First-principles data

Within PBEsol, LiAg2Ge (Fm-3m) is found to have a ρ of 7.821 g/cm^3, a mean nearest-neighbor separation of 2.731 Å, a lattice constant a of 6.306 Å and an average Ag-site bond length (8 nearest neighbors) of 2.731 Å. Measurements on it find a = 6.326 Å (diffraction).
Within PBEsol, LiIrAl2 (Fm-3m) is found to have an elastic stiffness coefficient c44 of 111.3 GPa, an unscreened plasma energy averaged over polarisation directions of 7.076 eV, a ⟨ρλ⟩ (orientational average) of 8.449 10⁻¹⁶ Ω m², a polycrystalline Poisson's ratio ν (Hill average) of 0.299, a v_L (polycrystal) of 5.499 km s⁻¹ and a transverse elastic wave velocity in the polycrystal of 2.946 km s⁻¹.
Within LCBOP (force field), lonsdaleite (C) (at 4 GPa) is found to have a cell volume per atom of 5.6 Å^3/atom. As measured, C (P63/mmc) at ambient pressure has a volume of 5.66 Å³/atom (diffraction).
epsilon-InSe (P6̄m2, hexagonal) was studied in PET-OMAD-S+D3(BJ) (machine-learned potential), where its lowest optical phonon frequency at Γ (imaginary shown as negative) equals 23.81 cm-1.
Within PBE, Al2 Ru1 (I4/mmm, tetragonal) (+1% biaxial strain in the (001) plane, other dimensions held) is found to have a strain energy of 3.338 meV/atom and an avg. in-plane stress (+ = tension) of 3.812 GPa.
A two-dimensional structure of Cr1 S1 Se1 (on the lattice of VSSe) was studied in PBE (remark: doubtful), where its E_vac − E_F equals 5.32 eV.
sphalerite (ZnS) (-0.5% uniaxial strain along [110]) was studied in GW (G0W0 from PBE), where its computed VBM–CBM gap equals 3.12 eV. Measurements on unstrained ZnS (β, F-43m) find a band gap of 3.6 eV (0 K).
hcp Co (P6₃/mmc, hexagonal) (+3.6% biaxial strain in the (0001) plane, other dimensions held) was studied in r²SCAN (remark: doubtful), where its mean Fermi speed equals 3.339 10⁵ m/s.
Within revPBE, Al4 Mo2 Ni1 Rh1 (R3̄m, rhombohedral) (at 8 GPa) is found to have an electronic density of states near the Fermi level (within about 0.2 eV) of 1.075 states/eV per atom.
Rb3GaO3 (C2/m) was studied in PBEsol, where its ρ equals 4.489 g/cm^3, its mean nearest-neighbor separation equals 2.252 Å, its lattice constant a equals 7.365 Å, its unit-cell edge length b equals 11.43 Å, its cell length c equals 6.763 Å and its angle between the a and c axes of the conventional cell equals 103.5 degrees.
Within PBE, AlN (Fm-3m) (-3% biaxial strain in the (001) plane, other dimensions held) is found to have a lowest optical phonon frequency at Γ (imaginary shown as negative) of 421.7 cm-1.
Ge1 Nb1 (F4̄3m, cubic) was studied in MS2, where its cell volume per atom equals 24.3 Å^3/atom.